Calculated properties

DFT-HSE06 predicts that AuAgCs₂Te₂ [P6̄m2, hexagonal] (+0.5% uniaxial strain parallel to [0001]) has a calculated Eg^dir of 0.287 eV, a strain energy of 0.090 meV per atom and a uniaxial stress (tension positive) of 0.156 GPa. Experiment gives unstrained MgSiO3 (enstatite, Pbca) a band gap of 8.8 eV (300 K, normal-incidence specular reflectance). vdW-DF3-opt1 predicts that MgSiO3 [C2/m] (+0.8% biaxial strain in the (001) plane) has a calculated Eg^dir of 4.896 eV. DSH gives Al₂BAs₃ [I4̄m2, tetragonal] a calculated Eg^dir of 1.622 eV. DD-PBE0 predicts that Sr2PbS4 [P21/m] (on the lattice of Sr2GeS4) has a calculated Eg^dir of 2.102 eV. GW (G₀W₀@HSE06) predicts that RhAgK₂H₆ [P3̄m1, trigonal] (with the lattice vectors of Rb₂AgRhH₆) has a calculated Eg^dir of 4.529 eV. r²SCAN50 predicts that 2H-BaNiO3 [P63/mmc] (+2% biaxial strain in the (0001) plane) has a calculated Eg^dir of 6.125 eV. M08-HX gives Al₄InP₄Sb [R3m, rhombohedral] (-3% uniaxial strain parallel to [112̄0]) a calculated Eg^dir of 3.527 eV. DFT-HSE06 predicts that TaAu₃SeTe₃ [R3m, rhombohedral] has a calculated Eg^dir of 2.092 eV. Experiment gives Si (Fd-3m) at ambient pressure a smallest direct gap of 3.29 eV (single crystal, 300 K, low-field Schottky-barrier electroreflectance). TASK predicts that bct silicon [I4/mmm, tetragonal] (at a pressure of 6 GPa) has a calculated Eg^dir of 0.688 eV. Measurements on BiSCl (Pnma) find a band gap of 1.89 eV (experimental value quoted from Springer Materials). HSE06@PBE predicts that bismuth sulfide chloride [P6₃mc, hexagonal] has a calculated Eg^dir of 2.284 eV. DFT-HSE06 predicts that Nb₂Sr₂S₇ [Cmc2₁, orthorhombic] has a calculated Eg^dir of 1.170 eV. GLLB-SC gives defect chalcopyrite Al₂HgTe₄ a calculated Eg^dir of 2.054 eV. r²SCAN0 predicts that B₅N₃PAs [Imm2, orthorhombic] (+0.75% shear deformation between [001] and [100]) has a calculated Eg^dir of 2.116 eV, a strain energy of 0.386 meV per atom and a σ_shear of 2.013 GPa. DFT-HSE06 predicts that YAsV2O8 [I-4m2] has a calculated Eg^dir of 4.213 eV and a hole effective mass (harmonic mean over directions) of 1.453 m_0. DD-r²SCANH gives Al₂ScN₃ [I4̄m2, tetragonal] a calculated Eg^dir of 4.157 eV. DFT-r2SCAN predicts that Cs4TlI4Cl [I4] (-0.8% uniaxial strain along [100]) has a calculated Eg^dir of 4.161 eV. DD-PBE0 gives ZnMgNa₂As₂ [P4̄m2, tetragonal] a calculated Eg^dir of 1.034 eV. In the lab, unstrained SnS (orthorhombic, Pnma) shows a smallest direct gap of 1.3 eV (bulk). HSEsol gives orthorhombic tin(II) sulfide [Pnma, orthorhombic] (ε_biax = -2% in the (100) plane) a calculated Eg^dir of 1.559 eV. DFT-HSE06 gives Li2GaScO4 [I-4] a calculated Eg^dir of 6.157 eV. HSEsol predicts that Ga3AlP4 [R3m] (-1.6% uniaxial strain along [0001]) has a calculated Eg^dir of 2.336 eV. DD-RSH-CAM predicts that molybdenum dinitride [P6̄m2, hexagonal] (at a pressure of 8 GPa) has a calculated Eg^dir of 1.680 eV. HISS gives VAg₃Te₄ [P4̄3m, cubic] (ε_biax = +2% in the (110) plane) a calculated Eg^dir of 1.561 eV, a strain energy of 2.423 meV per atom and a mean biaxial stress (tension positive) of 0.549 GPa. DFT-HSE06 predicts that Ga₅AlP₄Bi₂ [Pmm2, orthorhombic] has a calculated Eg^dir of 0.386 eV. HISS gives Cu₂LiKBr₄ [I222, orthorhombic] (+1% [010] uniaxial strain, lateral dimensions fixed) a calculated Eg^dir of 5.106 eV.